DFT results

Calculations on lutetium nickel borocarbide [No. 139] with r2SCAN yield an isotropic modulus of rigidity of 83.9 GPa, an E$_{iso}$ of 221 GPa, a ν (polycrystalline) of 0.319, an elastic tensor component C$_{11}$ of 305 GPa, an elastic tensor component C$_{12}$ of 173 GPa and an elastic tensor component C$_{13}$ of 135 GPa. Experimentally, it has a C11 of 293.9 GPa (77 K, ultrasonic phase method) and a C12 of 163.4 GPa (77 K, ultrasonic phase method).
Calculations on Cs2HgSe2 [Pbam] (on the r2SCAN+rVV10 structure) with r2SCAN0 yield a calculated direct band gap of 3.76 eV. As measured, Cs2HgSe2 (Pbam) has an optical gap of 3.0 eV (at an unstated temperature, by diffuse reflectance, on a powder).
With HSEsol, we obtain for EuCdGeSe4 [Ama2] a calculated direct band gap of 1.64 eV. In experiments on it, the band gap is 2.25 eV (orthorhombic).
With B3LYP, we obtain for orthorhombic gadolinium scandium oxide (remark: in its own antiferromagnetic order) a net spin moment of 0.0 Bohr magnetons per atom.